DFT results

## cubic NiAs2
PBE results
remark: without LO-TO splitting
ω_max(Γ): 261 cm^-1

## WAsO4 in #88
PET-OMat-S (machine-learned potential) results
remark: without LO-TO splitting
ω_max(Γ): 616 cm^-1

## Cu2PbNP in #123
PET-OMat-S (machine-learned potential) results
remark: without LO-TO splitting
ω_max(Γ): 593 cm^-1

## bütschliite K2CaC2O6, -1.5% equibiaxial strain in (0001)
PBE results
remark: without LO-TO splitting
ω_max(Γ): 1396 cm^-1
measured: unstrained K2CaC2O6 (R-3m): highest zone-centre phonon 1401 cm⁻¹ (Raman spectroscopy)

## Fe3Al in #225, at the lattice parameters of Fe3Ga
PET-OMat-S (machine-learned potential) results
remark: without LO-TO splitting
ω_max(Γ): 348 cm^-1

## GaAlAs2 in #156
PBE+D3 results
remark: without LO-TO splitting
ω_max(Γ): 353 cm^-1

## Al2PAs in #160
r2SCAN+D3(BJ) results
remark: without LO-TO splitting
ω_max(Γ): 428 cm^-1

## BiTiO3 in #167
SevenNet-l3i5 (machine-learned potential) results
remark: without LO-TO splitting
ω_max(Γ): 567 cm^-1

## GaB3N2P2 in #25
PBEsol+D3(BJ) results
remark: without LO-TO splitting
ω_max(Γ): 1463 cm^-1

## InBPSb in #160, under 3 GPa
r²SCAN results
remark: without LO-TO splitting
ω_max(Γ): 702 cm^-1

## SiSn in #51
PBEsol results
remark: without LO-TO splitting
ω_max(Γ): 402 cm^-1

## TiSn in #194
rev-vdW-DF2 results
remark: without LO-TO splitting
ω_max(Γ): 257 cm^-1